DFT results

Ga2Al2NAs2P (Cm) was studied in PBE, where its avg. distance from P to its 4 NNs equals 2.446 Å and its avg. distance from As to its 4 NNs equals 2.433 Å. Within HSE06, ordered HgSe0.75S0.25 (P-43m) is found to have a calculated energy gap of 0.15 eV. Within PBEsol, a (110) thin film of CuGa2 (thickness ≈ 10 Å) is found to have an electron work function of 4.52 eV. Sb_Ge (site 3 of 4) in Ge2Si (P-1) (site fraction 1/16) was studied in SevenNet-0 (machine-learned potential), where its substitution energy E_sub equals 0.46 eV. Within HSE06@PBE, a freestanding sheet of orthorhombic SiP (layer count 1) is found to have a CBM depth below vacuum of 3.58 eV. I_Te (next to 1 Te) in ThBaTe4 (C2/m) (site fraction 1/24) was studied in SevenNet-l3i5 (machine-learned potential), where its substitution energy E_sub equals -0.15 eV. A sheet of SnBiSbS4 (R3m) (2 layers) was studied in PBE0@PBE (remark: doubtful), where its CBM depth below vacuum equals 4.86 eV. Within PBEsol, rock-salt ScN is found to have a V/N of 11.1 Å³/atom. Measurements on it find a volume of 10.94 Å³/atom (diffraction). ordered Al0.625Ga0.375N (Cm) was studied in PBE, where its density equals 4.284 g/cm³, its average nearest-neighbor distance ⟨dNN⟩ equals 1.913 Å, its unit-cell edge length a equals 10.94 Å, its b equals 6.322 Å, its lattice parameter c equals 5.113 Å and its lattice parameter β (conventional cell) equals 90.04 °. Al2Mo (Cmmm) was studied in PBE, where its DOS near EF (about ±0.2 eV) equals 0.726 states/eV per atom. the hexagonal close-packed Rh(10-11) surface (12.3 Å thick layer) was studied in PET-OMat-S (machine-learned potential), where its E_surf equals 2.11 J/m². VNbO5 (Cm) was studied in PBEsol, where its unit-cell edge length a equals 12.28 Å, its b equals 3.699 Å, its lattice parameter c equals 3.999 Å, its density equals 4.093 g/cm³, its average nearest-neighbor distance ⟨dNN⟩ equals 1.765 Å and its avg. distance from Nb to its 6 NNs equals 1.996 Å. The (010) surface of LaTaO4 (P2/c) (17.0 Å film) was studied in vdW-DF-C09, where its E_surf equals 0.94 J/m². The (110) surface of chalcopyrite CuInSe2 (I-42d) (4.1 Å film) was studied in PET-MAD-S 1.6 (machine-learned potential), where its E_surf equals 0.37 J/m². A freestanding sheet of ZnSn3O4 was studied in HSE06@PBE (remark: doubtful), where its ionisation energy equals 5.60 eV. Cd_Cu (4-fold site) in AlScCu2O4 (P2/m) (with 25% cadmium) was studied in PBEsol, where its unit-cell edge length a equals 5.270 Å, its b equals 3.012 Å, its lattice parameter c equals 6.171 Å, its ⟨d⟩ from the doped site to its 2 NNs equals 2.114 Å and its relative change in mean atomic volume equals 3.563 %. N_S in B1 SrS (site fraction 1/16) was studied in PBE, where its net spin magnetic moment per cell equals 1 Bohr magnetons. A (10-10) thin film of ZnS (thickness ≈ 10 Å) was studied in PBEsol, where its unit-cell edge length a equals 3.781 Å, its b equals 6.206 Å, its average nearest-neighbor distance ⟨dNN⟩ equals 2.265 Å and its thickness between the outermost atoms equals 7.996 Å. Va_H^{0} in β-AlH3 (Al-rich environment, 64 atoms per supercell) was studied in PBEsol (remark: doubtful: it includes the strain energy of another functional's geometry), where its E_f equals 1.31 eV. SnBa3O5 (I4/mcm) was studied in PBEsol, where its heat of formation equals -2.38 eV atom⁻¹. GePbSi2C3Sn (Cm) was studied in LDA (remark: doubtful: it includes the strain energy of another functional's geometry), where its energy of mixing ΔE_mix (reference states: GeSi3C3Sn and GePb3C3Sn, both in space group Cm) equals 57.03 meV atom⁻¹. The (111) surface of antifluorite Li2S (Fm-3m) (6.6 Å film) was studied in revPBE+D3(BJ), where its ionisation energy equals 4.72 eV. the ZnCd2MgTe4(010) surface (Cm) (11.5 Å thick layer) was studied in PBE, where its ionisation energy equals 5.38 eV. Within PET-OMat-S (machine-learned potential), the (100) surface of CoNiSi4 (C2/m) (6.2 Å film) is found to have an E_surf of 1.29 J/m². Within r²SCAN, ZrTi2SSe5 (P3m1) is found to have a DOS near EF (about ±0.4 eV) of 0.196 states/eV per atom. A freestanding sheet of 4H-SnS2 (4 ML) was studied in LDA (remark: doubtful), where its CBM depth below vacuum equals 5.90 eV. Experiment gives SnS2 (P-3m1) an electron affinity of 4.16 eV (single crystal, 300 K, slight surface contamination, possible band bending, XPS and IPES). Within PBEsol, paraelectric TaLiO3 is found to have a density of 7.367 g/cm³, an average nearest-neighbor distance ⟨dNN⟩ of 1.973 Å, a unit-cell edge length a of 5.190 Å, a lattice parameter c of 13.68 Å and an avg. distance from Li to its 3 NNs of 1.971 Å. Measurements on it find a = 5.22, c = 13.763 Å (trigonal). Measurements on TaLiO3 (trigonal, R3c) find a density of 7.45 g/cm³ (single crystal, 298 K). Within PBEsol+D3, a freestanding sheet of ordered AlSe0.5S0.5 (P-3m1) (3 ML) (remark: doubtful) is found to have a CBM depth below vacuum of 4.27 eV. W_Hf in Zr3HfC3N (R3m) (site fraction 1/4) was studied in r²SCAN (remark: doubtful: it includes the strain energy of another functional's geometry), where its substitution energy E_sub equals 3.51 eV. V2Nb2Ta2C5N (Pm) was studied in PBEsol, where its heat of formation equals -0.24 eV atom⁻¹. Cr2Rb3Cl9 (P6_3/mmc) was studied in LDA+U, where its largest on-site spin moment equals 2.769 Bohr magnetons. The (001) surface of Cr2TiS4 (C2/m) (10.6 Å film) was studied in MACE-MPA-0 (machine-learned potential), where its E_surf equals 0.29 J/m².